DFT results

1. AuCs5O2Te (P4/mmm, no. 123), uniaxial [001] strain of -0.75%: hybrid DFT (HSE06) volume per atom 39 Å³/atom
2. Rh2LaO6 (P-31m, no. 162), +1.2% biaxial strain parallel to (10-10): hybrid DFT (HSE06) largest single-site spin moment (m_max) 0.786 Bohr magnetons
3. V4N3 (I4/mmm, no. 139): DFT (PBEsol) computed E_gap 0.0 eV
4. KCN (R3m), at 10 GPa: TM hole effective mass (harmonic mean over directions) 3.196 mₑ
5. Rb6O2ClBr (Cmmm): MACE-MPA-0 (machine-learned potential) volume per atom 33 Å³/atom
6. Pb4N2HBr (R-3m, no. 166): RPA@r2SCAN ΔH_f 0.3 eV per atom
7. C14 Co2Ta, -0.5% biaxial strain parallel to (0001): DFT (PBEsol) volume per atom 12 Å³/atom [lab value: unstrained Co2Ta (Fd-3m): volume 12.59 Å³/atom (diffraction)]
8. Gd2BaS3 (C2/m, no. 12), constrained to the BaGd2Se3 lattice: DFT (PBEsol) average nearest-neighbor distance 2.943 Å, mean distance d_avg of the 6 nearest atoms from the S site 3.002 Å
9. TiCdN2 (I-42d, no. 122), constrained to the ZnTiN2 lattice: hybrid DFT (HSE06) computed minimum vertical band gap 3.811 eV, hole effective mass (harmonic mean over directions) 0.712 mₑ
10. RhSn2 (Pnma), +5.4% shear strain between [001] and [100]: vdW-DF2 computed E_gap 0.0 eV [lab value: unstrained RhSn2 (C16, I4/mcm): band gap 0 eV (a metal, no gap)]
11. α-TeVO4: DFT (PBEsol) computed E_gap 0.1 eV
12. C7H9NO2Se (P1, no. 1): HSE06+D3(BJ) (remark: doubtful: it includes the strain energy of another functional's geometry) ΔH_f -0.1 eV per atom
13. Cu5Mg2O7 (Imm2, no. 44): DFT (r2SCAN) net spin moment 0.4 μB/atom
14. Ge4SnSTe4 (R-3m, no. 166): PET-OMAD-S (machine-learned potential) volume per atom 25 Å³/atom
15. Sc6TeO12 (R-3, no. 148): hybrid DFT (HSE06) computed minimum vertical band gap 5.533 eV, median energy of optical excitations 10.38 eV
16. PdPtNi2Si4 (P1), P1 order with 33% unlike pairs: BEEF-vdW (remark: doubtful: it includes the strain energy of another functional's geometry) ΔH_f -0.5 eV per atom
17. Ag4SiGeS6 (P1, no. 1), uniaxial [100] strain of +2%: DFT (r2SCAN) (remark: doubtful) hole effective mass (harmonic mean over directions) 0.716 mₑ
18. CSi5 (R32), +1% biaxial strain in the (0001) plane, other dimensions held: N12 strain energy per atom 2.655 meV atom⁻¹, ⟨σ_∥⟩ (tension positive) 2.880 GPa
19. Zn2Pt2La (P4/mmm, no. 123): optB88-vdW+U average DOS within approximately ±0.2 eV of the Fermi level 0.496 states/eV per atom
20. Al4GaSc3N8 (Cm, no. 8), +2% biaxial strain parallel to (010): hybrid DFT (HSE06) unit cell dimension a 21.46 Å, b-axis lattice constant 3.218 Å, unit-cell parameter c 5.869 Å, mass per unit volume 3.615 g/cm3, average nearest-neighbor distance 1.948 Å, distance from gallium to the closest atom in its first coordination shell 1.935 Å
21. Pt6TiAl (P4/mmm, no. 123): PET-MAD-S 1.6 (machine-learned potential) c44 106.5 GPa, polycrystalline Poisson's ratio ν (Hill average) 0.293, longitudinal sound speed in the polycrystalline material 4.319 km s⁻¹, aggregate shear-wave velocity V_S 2.335 km s⁻¹, Debye temperature derived from elastic moduli 315.2 K
22. HfCs2ClBr5 (I4mm, no. 107): LAK (remark: doubtful: it includes the strain energy of another functional's geometry) ΔH_f -2.1 eV per atom
23. CdAg2SiSe2Te2 (Fmm2, no. 42): DFT (r2SCAN) volume per atom 29 Å³/atom
24. Ga2Co2Ir2TiHf (P-4m2, no. 115), constrained to the HfMnIr2Co2Ga2 lattice: mBEEF computed E_gap 0.0 eV